When Mo2SSe3 (Cm) is calculated with DFT-LDA (remark: doubtful), the electron effective mass m* is 0.57 mₑ.

When the N_O defect (site 3 of 3) in monoclinic Ga2O3 (16.7% N substitution) is calculated with GGA-PBEsol, the total magnetic moment per cell is 1 μ_B and the maximum local spin moment is 0.555 μ_B.

We ran GGA-PBE on the Sb2SeTe2(010) surface (Pm, monoclinic) (slab thickness = 14.7 Å) and found that its ionisation energy is 4.9 eV.

When the O_i^0 defect in MgZnO2 (Amm2, orthorhombic) (32-atom supercell at -0.5% (10-10) epitaxial strain) is calculated with GGA-PBEsol, the largest atomic shift in the host crystal is 0.784 Å.

We ran SCAN on the (110) surface of AlN (F-43m) (9.3 Å film) and found that its theoretical minimum direct band gap is 3.317 eV. When AlN (F-43m) is measured, the smallest direct gap is 5.93 eV (film, spectroscopic ellipsometry).

When a 2D slab of LaTe3 is calculated with GGA-PBE, the DOS near E_F (about ±0.4 eV) is 0.269 states/eV per atom.

We ran HSE06@PBE on the (001) surface of rock-salt ZnO (Fm-3m) (14.9 Å film) and found that its electron affinity (EA) is 4.0 eV. In experiments on ZnO (P63mc), the electron affinity is 4.35 eV (approximate).

When the V_Cr^0 defect in CrFeO3 (R-3, rhombohedral) (40-atom simulation cell) is calculated with GGA-PBE, the mean outward NN displacement Δr around the defect is 0.187 Å and the largest atomic shift in the host crystal is 0.258 Å.